Computed values

PBEsol+DMFT run on tetragonal intermetallic Co₂CuSn [P4/mmm] finished: largest lasting moment of a d shell in the paramagnet = 0.546 μB, largest instantaneous moment of a d shell = 1.453 μB, mass enhancement of the quasiparticles = 1.980
PET-OMat-S (machine-learned potential) run on cubic magnesium cadmium sulfide (MgCd₃S₄) [P4̄3m], -1.6% biaxial strain in the (001) plane finished: volume = 25 Å³/atom
HSE06 run on tetragonal intermetallic Pd₂Ni [I4/mmm] finished: density of states within about 0.2 eV of the Fermi level = 0.297 states/eV per atom, spin polarisation near the Fermi level = -34.84 %, largest spin moment on one atom = 1.360 μB
r2SCAN+D3(BJ) run on hexagonal B₂Ba₃O₆P₂Sr₃ [P6̄m2] finished: mean electron mass = 0.98 m_e
PBEsol run on trigonal intermetallic MgScTi [P3m1] finished: bulk modulus = 62 GPa
r2SCAN run on monoclinic PbSeTe₂Zn₂ [Cm], on the lattice of PbCd2SeTe2 finished: calculated band gap = 1.4 eV
r2SCAN run on tetragonal AlAsOSi [P4/nmm] finished: density of states within about 0.2 eV of the Fermi level = 0.230 states/eV per atom
r2SCAN run on Ba2MgSe2Cl2 [I4/mmm], on the lattice of Ba2MgS2Cl2 finished: mean distance to the nearest neighbour = 2.752 Å, mean distance from the Se site to its 2 nearest neighbours = 2.474 Å
RS-DDH run on HfPb2SiO8 [I-4m2] finished: calculated band gap = 2.6 eV
HSE06 run on AuLiCu2 [P4/mmm] (remark: without LO-TO splitting) finished: top optical phonon = 382 cm-1
LDA run on tetragonal GeHf₂O₈Si [I4̄m2] (remark: without LO-TO splitting) finished: top optical phonon = 997 cm-1
r2SCAN+rVV10 run on tetragonal intermetallic TiRhAg₂ [I4/mmm] finished: density of states within about 0.2 eV of the Fermi level = 0.409 states/eV per atom, mean Fermi velocity = 4.121 10⁵ m/s
PET-OMAD-S (machine-learned potential) run on tetragonal scandium niobium oxide (ScNbO₄) [I4₁/amd] finished: lowest optical phonon at the zone centre (negative if imaginary) = -95.49 cm⁻¹
PBEsol run on tetragonal intermetallic Pt₃RhCu₂Al₆ [I4mm], -2% biaxial strain in the (001) plane (remark: without LO-TO splitting) finished: top optical phonon = 339 cm-1
PET-MAD-S 1.6 (machine-learned potential) run on RbKGaF5 [Pmmm] finished: energy of formation = -3.1 eV/atom
BLYP+U run on AlVO4 [F-43m] finished: Poisson's ratio (Hill average) = 0.382, longitudinal speed of sound in a polycrystal = 8.286 km/s, transverse speed of sound in a polycrystal = 3.624 km/s, elastic Debye temperature = 436.4 K
evGW@r2SCAN run on orthorhombic Cu₂MnSe₂SiTe₂ [Fmm2] finished: calculated band gap = 1.2 eV
HSEsol+SOC run on tetragonal intermetallic TiZn₃ [P4/mmm] finished: calculated band gap = 0.0 eV
PBEsol run on tetragonal intermetallic Sc₂IrAg [P4/mmm] (remark: without LO-TO splitting) finished: top optical phonon = 268 cm-1
PET-MAD-S 1.6+D3(BJ) (machine-learned potential) run on InGaAlN3 [P3m1] finished: bulk modulus = 180 GPa
r2SCAN run on InGa2AlAs4 [R3m], on the lattice of InGa2AlP4 finished: mean distance to the nearest neighbour = 2.386 Å, mean distance from the As site to its 4 nearest neighbours = 2.416 Å
rVV10 run on rhombohedral HHfIO [R3̄m] finished: energy of formation = -1.8 eV/atom
PBEsol run on tetragonal intermetallic Hf₃ScAg₄ [I4mm] finished: volume = 19 Å³/atom
mBEEF run on NiAs-type PtSn finished: density of states within about 0.2 eV of the Fermi level = 0.336 states/eV per atom, mean Fermi velocity = 10.51 10⁵ m/s
HSE06+BSE run on rhombohedral Na₃SSe₃Ta [R3m] finished: binding energy of the lowest direct exciton = 2.349 eV, energy of the lowest bright exciton = 1.855 eV
PBEsol run on Sr2Mg2PdPtSi4 [C222], +0.75% biaxial strain in the (100) plane (remark: without LO-TO splitting) finished: top optical phonon = 394 cm-1
optB86b-vdW run on SrBi2S6 [P-31m], +2% uniaxial strain along [1-100], other dimensions held finished: density of states within about 0.2 eV of the Fermi level = 0.392 states/eV per atom
PBEsol run on L10 FeNi [P4/mmm], +3% uniaxial strain along [100] finished: net moment = 1.6 μB/atom; vs experimental value: unstrained Fe0.5Ni0.5 (alloy, Fm-3m): saturation moment per atom 1.69 μB (experimental value quoted from Swartzendruber et al.)
HSE06 run on monoclinic intermetallic TaAu₅ [C2/m] finished: lowest optical phonon at the zone centre (negative if imaginary) = 40.23 cm⁻¹
PBEsol+SOC run on LaNdRh4Pt6 [Immm] finished: calculated band gap = 0.0 eV
SevenNet-0 (machine-learned potential) run on Cd3ZnSeTe3 [R3m] (remark: without LO-TO splitting) finished: top optical phonon = 187 cm-1
MACE-MPA-0 (machine-learned potential) run on tetragonal iron cobalt aluminum carbide (FeCo₂AlC) [P4/mmm] finished: energy of formation = -0.2 eV/atom